Calculated properties

Formula & Space group & Case & measured & Method & Remark & Result \\
\hline
MgCd4O5 & I4/m & - & - & r2SCAN & - & mass per unit volume 7.44 g cm⁻³; decomposition energy (negative if stable) 45 meV/atom; E_coh 3.57 eV atom⁻¹ \\
GeSi9 & R-3m & - & - & the study of doping limits (r²SCAN, against HSE06's band edges) & - & E_C − E_F at the n-type doping limit -1.13 eV; p-type dopability limit above the valence band edge -1.61 eV \\
Fe2AlB2 MAB phase & - & - & volume 9.28 Å³/atom (diffraction) & r2SCAN & - & cell volume per atom 9 Å^3/atom \\
MoMn7As2 & P4mm & - & - & r2SCAN & - & maximum local moment m_max 3.72 μ_B; saturation magnetization 0.00 T; unsigned degree of spin polarisation at E_F 0.00 % \\
OsInGa2 & P42/mnm & - & - & r²SCAN+rVV10 & - & magnetic moment 0.0 Bohr magnetons per atom \\
Ca2Sn & P4/n & - & - & r²SCAN+rVV10 & - & ΔH_f -0.7 eV atom⁻¹ \\
SrB5C2N3 & Cmcm & - & - & r2SCAN & - & shear modulus G 67 GPa; Young's modulus E 168 GPa \\
Ni3SnAs & Pnma & (001)-oriented surface, slab: large & - & RPBE & - & H adsorption energy (RPBE) -0.36 eV; O adsorption energy (RPBE) 0.87 eV; RPBE adsorption energy difference E_ads(H) − E_ads(O) -1.22 eV \\
Hf2SiC & P63/mmc & (10-11) surface & - & r2SCAN & - & E_vac − E_F 3.9 eV \\
Sr2Si5N8 & Pmn21 & - & - & PBEsol ΔSCF, scaled to measurement & - & Ce³⁺ 4f→5d_1 excitation energy 2.89 eV; Ce³⁺ 5d → 4f emission band position 2.54 eV \\
Sm3Sb5O12 & I-43m & - & - & r2SCAN & - & bulk modulus 67 GPa \\
Li6Tl2TiO6 & R-3 & - & - & PBEsol & - & ΔH_f -1.8 eV atom⁻¹ \\
Y2O2(CN2) (yttrium oxycyanamide) & P-3m1 & (10-11)-oriented surface & - & r²SCAN+rVV10 & - & ionization potential (semilocal DFT) 5.88 eV; depth of the conduction band minimum below the vacuum level in semilocal DFT 1.62 eV \\
Ni6OF10 & P-1 & - & - & r²SCAN+U & - & shear modulus G 45 GPa; Young's modulus E 118 GPa \\
Bi3SbS6 & P21/m & - & - & r²SCAN+rVV10 & - & mass per unit volume 6.17 g cm⁻³; E_coh 3.28 eV atom⁻¹ \\
KMoTe2 & P-1 & - & - & r²SCAN+rVV10 & - & bulk modulus 51 GPa \\
Mn4Rh6O19 & P-1 & (01-1)-oriented surface & - & r2SCAN & - & E_vac − E_F 5.9 eV \\
Y2Pd6B & R-3m & (21-31) surface & - & PBEsol & - & E_surf 1.6 J m-2 \\
LiCa2Ge3 & Pnnm & - & - & PBEsol & - & ΔH_f -0.6 eV atom⁻¹ \\
Lu2PtGe6 & C2/m & (221)-oriented surface & - & r2SCAN & - & E_surf 1.1 J m-2 \\
Sc2Zr3S9 & C2/m & - & - & r2SCAN & - & bulk modulus 43 GPa \\
CdZnSi2As4 & I-42m & - & - & HSEsol & - & cell volume per atom 22 Å^3/atom \\
ScRhTe & F-43m & elements: metals & - & r2SCAN & another defect is cheaper & formation energy E_f of the most favorable swap defect between two different elements 5.46 eV \\
CaNi2As2 & I4/mmm & (103)-oriented surface, spin polarisation off & - & r2SCAN & - & E_vac − E_F 4.0 eV \\
Lu2NiAl & Fm-3m & (311)-oriented surface & - & r2SCAN & - & E_surf 1.3 J m-2 \\
Lu2Ge2O7 (lutetium pyrogermanate) & C2/m & spin polarisation off & - & r2SCAN & - & ΔH_f -2.8 eV atom⁻¹ \\
Al3BN4 & Pmn21 & - & - & HSE06 & - & theoretical min. direct gap 6.04 eV \\
ScRh3Ge2 & P63/mmc & - & - & r2SCAN & - & bulk modulus 177 GPa \\
Hg4CdSe5 & I-4m2 & H_i & - & the study of a defect (r²SCAN+rVV10, against HSE06's band edges) & - & mid-gap defect formation energy in the most favourable chemical-potential limit 0.68 eV \\
Cu3Sb & P63/mmc & (10-10) surface & - & r²SCAN+rVV10 & - & E_vac − E_F 4.7 eV \\
BaSr2AgCdS3F3 & P-4m2 & (103)-oriented surface & - & r2SCAN & - & E_surf 0.7 J m-2 \\
LaSc8Ge2S8 & P2/m & - & - & r2SCAN & - & ΔH_f -1.9 eV atom⁻¹ \\